Calculated properties

LiBaSb (I41md); HSEsol; computed band gap 1.42 eV
GeC4F3 (P1); HSE06; computed band gap 0.00 eV
Ag2GeS3 (Cmc2_1); PBE; computed band gap 0.40 eV; vs measured: band gap 1.98 eV (optical absorption edge)
β-Li3Sb; HSE06; computed band gap 1.20 eV; vs measured: band gap 1.25 eV (β)
TiCo2Si (Fm-3m); HSE06; computed band gap 0.00 eV
WTl2LiCl6 (Fm-3m); r2SCAN+rVV10; computed band gap 1.83 eV
InTeI (P3m1); r2SCAN+rVV10; computed band gap 1.37 eV
RuMnBr6 (C2); r2SCAN+U+rVV10; computed band gap 0.17 eV
Cs2NiIrO6 (P-3m1); r²SCAN; computed band gap 0.93 eV
CsNaHfF6 (F-43m); HSE06; computed band gap 9.45 eV
Pb3Zr5B (P6_3/mcm); r²SCAN; computed band gap 0.00 eV
Ra3O2F4 (C2/m); HSE06; computed band gap 4.76 eV
Cs2TeI6 (Fm-3m); r2SCANh; computed band gap 2.01 eV; vs measured: optical gap 1.5 eV (powder, 300 K, UV-visible absorption onset)
α-PbF2; HSE06; computed band gap 5.48 eV; vs measured: PbF2 (CaF2 type, Fm-3m): band gap 5.0 eV (approximate)
Ir2SmP2 (C2); r²SCAN (remark: 4f levels left out); computed band gap 0.00 eV
C4H10O3Se3 (P1); r2SCAN+D4; computed band gap 2.71 eV